Computed values

Within LDA against the same mixture, Li2NiF4 in I4/mmm (compare: mixture) is found to have an energy above the competing phase assemblage in the local-density approximation of 30 meV per atom.

monoclinic RbSeCN in Cm was studied in r2SCAN+rVV10, where its atomic volume equals 25.1 Å3/atom.

orthorhombic actinium gallium hydride (AcGaH) in Cmcm was studied in r2SCAN meta-GGA, where its atomic volume equals 21.6 Å3/atom.

Mg2Rh5BeB2 in P4/mbm was studied in r2SCAN, for the best-conducting or the mean polarisation (remark: above a zero of ε1 at 2.30 eV that is too damped to count), where its lowest plasmon energy (best-conducting or mean polarization) equals 17.21 eV.

Within PBEsol, Reuss's bound at 300 K, Ga5Si11As4 in R3m is found to have a BR (300 K, PBEsol) of 79 GPa.

Within r2SCAN meta-GGA, cubic lithium beryllium antimonide (LiBeSb) in F-43m is found to have an average electron effective mass of 0.31 m₀.

Within r2SCAN meta-GGA, Na5LuW4O16 in P2/m is found to have a formation energy of -2.46 eV atom⁻¹.

tetragonal strontium silver silicide (SrAg2Si2) in I4/mmm was studied in r2SCAN meta-GGA, where its formation energy equals -0.31 eV atom⁻¹.

tetragonal neodymium iridium boride (NdIr4B4) in P4_2/n was studied in r2SCAN+rVV10, where its density equals 13.74 g/cm3, its energy relative to the most stable decomposition products equals -33 meV per atom and its density of states at the Fermi energy equals 0.25 per eV per atom.

trigonal barium gallium tin hydride (BaGaSnH) in P3m1 was studied in HSE06 hybrid DFT, where its computed direct band gap equals 0.90 eV.

Within GGA-PBEsol, Al4Ge7Si2As3 in P-4m2 is found to have a magnetic moment per atom of 0.00 μB per atom.

Experiment gives CsH (Fm-3m) a volume of 32.40 Å³/atom (diffraction). Within r2SCAN meta-GGA, CsCl-type CsH in Pm-3m is found to have an atomic volume of 27.8 Å3/atom.

Within r2SCAN meta-GGA, trigonal BiLaI2Cl in P-3m1 is found to have an atomic volume of 40.4 Å3/atom.

Within r2SCAN+rVV10, rhombohedral CsIO3 in R3m is found to have a dn_avg/dP of 37.91 10⁻³ per GPa, a stress-optical constant C_max of 48 per TPa, a highest AO figure of merit for longitudinal acoustic waves of 71.82 10⁻¹⁵ s³/kg and a largest Brillouin scattering figure of merit n⁷p²/ρv of 859.1 10⁻⁹ m² s/kg.

cubic intermetallic MoRu2Be in Fm-3m was studied in GGA-PBE, where its computed energy band gap equals 0.00 eV.

Li2Cd2In in R3m (wavelength: 300, thickness: 10) was studied in GGA-PBEsol, where its smallest eigenvalue of the plasma frequency tensor equals 5.11 eV, its second-highest principal plasma energy divided by the highest equals 1, its reflectance R at λ = 300 nm equals 76 %, its Q_LSP (−ε′/ε″) at 300 nm equals 2.14, its CIELAB lightness equals 86 and its CIE a* equals 3.

Within r2SCAN meta-GGA, hexagonal ordered K2.5Li0.5Sb in P6_3/mmc is found to have an atomic volume of 40.8 Å3/atom.

monoclinic silver mercury gallium telluride (AgHgGaTe3) in Cc was studied in HSE06+D3, where its computed direct band gap equals 0.75 eV, its density equals 6.88 g/cm3 and its energy relative to the most stable decomposition products equals 11 meV per atom.

Within r2SCAN+rVV10 with independent particles and HSE06's gap, at 589 nm, rhombohedral TiBaO3 in R3m is found to have a birefringence at 589 nm (if below the direct band gap) of 0.070 and a sub-direct-gap refractive index n(589 nm) of 2.31.

Within r2SCAN meta-GGA, Ga2TeSe2 in Cc is found to have a magnetic moment per atom of 0.00 μB per atom.

tetragonal ThGeSe in I4/mmm was studied in r2SCAN meta-GGA, where its formation energy equals -1.45 eV atom⁻¹.

rhombohedral NaCoC2O6 in R-3 was studied in r2SCAN meta-GGA, where its atomic volume equals 9.6 Å3/atom.

hexagonal AgLu4C2I in P-6m2 was studied in r2SCAN+rVV10, where its maximum atomic magnetic moment μ_max equals 0.07 Bohr magnetons, its volume magnetization μ0M equals 0.07 T and its magnitude of the spin polarisation of the Fermi-level density of states equals 19 %.

Within derived from a calculation of effective masses (r2SCAN on HSE06's structure, without spin-orbit coupling), rhombohedral potassium lutetium sulfide (KLuS2) in R-3m is found to have a ⟨m*⟩(heavier carrier)/⟨m*⟩(lighter carrier) in r2SCAN of 1.51.

rhombohedral La2CBr2 in R-3m was studied in rev-vdW-DF2, where its computed energy band gap equals 0.38 eV.

Within HSE06 hybrid DFT, tetragonal WOCl4 in I4 is found to have a computed direct band gap of 2.99 eV.

Within r2SCAN meta-GGA, hexagonal intermetallic BaPt3Al2 in P6/mmm is found to have a magnetic moment per atom of 0.00 μB per atom.

monoclinic TlSbS2 in Pm was studied in r2SCAN meta-GGA, where its DOS effective mass of electrons mde equals 0.39 m₀, its m*e along the lightest axis equals 0.26 m₀, its electron effective mass in the heaviest direction equals 0.74 m₀, its interband spacing to the next-higher band at the electron band edge equals 1.21 eV, its DOS effective mass md* for holes equals 0.53 m₀ and its hole effective mass in the lightest direction equals 0.31 m₀.

cubic scandium molybdenum oxide (Sc2Mo3O12) in Ia-3d was studied in r2SCAN, of the electrons alone, at long wavelengths, where its index of refraction equals 1.825 and its Δn equals 0.000.

Within HSE06 hybrid DFT, monoclinic potassium titanium oxide (K2Ti6O13) in C2/m is found to have a computed energy band gap of 4.70 eV.

hexagonal CdHSBr in P6_3mc was studied in HSE06+D3, where its formation energy equals -0.61 eV atom⁻¹.

Within GGA-PBE, CeNi2 in I4/mmm is found to have a density of 8.39 g/cm3, an energy relative to the most stable decomposition products of 24 meV per atom, a cohesive energy of 4.98 eV atom⁻¹ and a density of states at the Fermi energy of 0.83 per eV per atom.